We ran MACE-MPA-0 (machine-learned potential) on BiIn2Te (space group R-3m) and found that its elastic tensor component C44 is 22.53 GPa, its Poisson's ratio (Hill) is 0.347, its aggregate compressional wave velocity VP is 2.744 km/s, its polycrystalline shear wave velocity is 1.327 km/s and its θD from elastic constants is 141.3 K.
We ran SevenNet-l3i5 (machine-learned potential) on GaIrCaSrO6 (space group Cm) (-1% uniaxial strain along [001]) and found that its volume per atom is 12.0 A^3/atom.
When FePd4Co4 (space group C2/m) is calculated with PET-OMat-S (machine-learned potential), the bulk elastic modulus is 143 GPa.
We ran PBEsol on InPd2Sr (space group Pmma) (-1% biaxial strain in the (001) plane) and found that its volume per atom is 21.8 A^3/atom.
We ran r²SCAN+rVV10 on CdLiSeH (space group R-3m) and found that its effective mass of electrons is 0.23 m₀.
We ran r²SCAN on HgLi2GeS2Se2 (space group Fmm2) (+2% biaxial strain in the (001) plane) (remark: doubtful) and found that its hole conductivity effective mass (directional harmonic mean) is 0.608 m₀.
We ran MACE-MPA-0 (machine-learned potential) on ZnLaCa (space group I4mm) and found that its elastic tensor component C44 is 19.81 GPa, its Poisson's ratio (Hill) is 0.240, its aggregate compressional wave velocity VP is 3.544 km/s, its polycrystalline shear wave velocity is 2.072 km/s and its θD from elastic constants is 217.7 K.
When Pb3SnTe4 (space group C2/m) (-1% biaxial strain in the (001) plane) is calculated with PBEsol, the volume per atom is 32.4 A^3/atom.
When AgNCO (space group P2_1/m) (at 3 GPa) is calculated with GW (G0W0 from PBE), the calculated bandgap energy is 4.81 eV.
We ran PBEsol+SOC on MnMgRb2F6 (space group P4/mmm) (+1.5% biaxial strain in the (001) plane) (remark: not the ground state) and found that its maximum site-projected spin moment is 4.561 Bohr magnetons and its maximum magnitude of the site-projected orbital moment is 0.000 Bohr magnetons.
When BiSe2 (bismuth diselenide) (space group C2/m) (-2.4% uniaxial strain along [010]) is calculated with rev-vdW-DF2, the hole conductivity effective mass (directional harmonic mean) is 0.220 m₀, the ΔE vs. the undeformed cell is 2.852 meV/atom and the longitudinal stress in uniaxial tension (+) or compression (−) is -1.363 GPa.
We ran SCAN+rVV10 on Sn5Te6 (space group R-3m) and found that its mean density of states in a window of roughly ±0.4 eV centred on EF is 0.433 states/eV per atom.
We ran r²SCAN on AuRbF6 (space group R-3) (remark: doubtful) and found that its effective mass of electrons is 5.07 m₀.
When C4H6O2 (space group Fdd2) (at 2 GPa) is calculated with rVV10, the effective mass of electrons is 1.73 m₀.
When InAlPAs (space group P3m1) (+1.5% uniaxial strain along [1-100]) is calculated with r²SCAN, the volume per atom is 24.4 A^3/atom.
When PtPd4Mg5 (space group P4/mmm) (+3.38% shear strain between [100] and [001]) is calculated with r²SCAN (remark: doubtful), the mean density of states in a window of roughly ±0.2 eV centred on EF is 0.250 states/eV per atom.
We ran PBEsol on YLaSi2O7 (space group C2/m) (C2 order with 67% unlike pairs) and found that its effective mass of electrons is 0.56 m₀.
We ran MACE-MPA-0+D3(BJ) (machine-learned potential) on C5H11NO2 (space group P2_1/c) (at 4 GPa) and found that its volume per atom is 7.6 A^3/atom. In experiments on C5H11NO2 (P21/c) at ambient pressure, the volume is 8.79 Å³/atom (100 K, diffraction).
We ran rev-vdW-DF2 on Re3TaSe6Te2 (space group P-6m2) and found that its magnetization M is 0.01 μB/atom.
We ran r²SCAN on Mg3HfTi2Ag6 (space group Cmmm) (-2% uniaxial strain along [100]) and found that its mean density of states in a window of roughly ±0.4 eV centred on EF is 0.559 states/eV per atom, its spin polarisation in the vicinity of the Fermi level is 19.34 %, its maximum site-projected spin moment is 1.170 Bohr magnetons, its ΔE vs. the undeformed cell is 1.158 meV/atom and its longitudinal stress in uniaxial tension (+) or compression (−) is -1.114 GPa.
We ran PBEsol+SOC on Co3ZrSc2 (space group P4/mmm) and found that its maximum site-projected spin moment is 0.483 Bohr magnetons and its maximum magnitude of the site-projected orbital moment is 0.024 Bohr magnetons.
When VTiHf2O8 (space group Pmm2) (at 3 GPa) is calculated with r²SCAN, the mean density of states in a window of roughly ±0.4 eV centred on EF is 0.133 states/eV per atom, the spin polarisation in the vicinity of the Fermi level is 98.59 % and the maximum site-projected spin moment is 1.021 Bohr magnetons.
When AlNaSe2 (space group I-42d) is calculated with PET-MAD-S 1.6 (machine-learned potential), the formation energy is -1.23 eV atom⁻¹.
We ran HSE06 on BaZnO2 (barium zincate) (space group P3_121) (+2% uniaxial strain along [0001], other dimensions held) and found that its average nearest-neighbor distance is 2.124 Å, its minimum distance from Zn to its nearest neighbors is 1.945 Å and its longest Zn bond length in the first coordination shell is 2.043 Å.
When Na2BrI (space group R-3m) is calculated with PBEsol+D3, the bulk elastic modulus is 22 GPa.
When Sn2BO3Br (space group P321) is calculated with PBEsol (remark: without LO-TO splitting), the highest optical phonon frequency at Γ is 1193 cm⁻¹.
We ran HSE06 on LuY7C3N (space group R3m) and found that its mean density of states in a window of roughly ±0.4 eV centred on EF is 0.472 states/eV per atom.
We ran r²SCAN+D3(BJ) on Ti2Cl3Br3 (space group Amm2) (+1.5% biaxial strain in the (010) plane) and found that its median ħω of optical transitions is 4.000 eV, its ΔE vs. the undeformed cell is 1.622 meV/atom and its average in-plane stress (σxx + σyy)/2 (tensile > 0) is 0.850 GPa.
When Ni8Sb2P (space group C2/m) is calculated with HSE06, the formation energy is -0.29 eV atom⁻¹.
When MnRu (space group P4/mmm) is calculated with LDA, the volume per atom is 11.8 A^3/atom.
When Ca3Ga (space group P4/mmm) is calculated with PBEsol (remark: without LO-TO splitting), the highest optical phonon frequency at Γ is 165 cm⁻¹.
When NiCoFe14 (space group I4/mmm) is calculated with rMS-RPBEl, the mean density of states in a window of roughly ±0.4 eV centred on EF is 0.728 states/eV per atom, the spin polarisation in the vicinity of the Fermi level is 5.18 % and the maximum site-projected spin moment is 2.567 Bohr magnetons.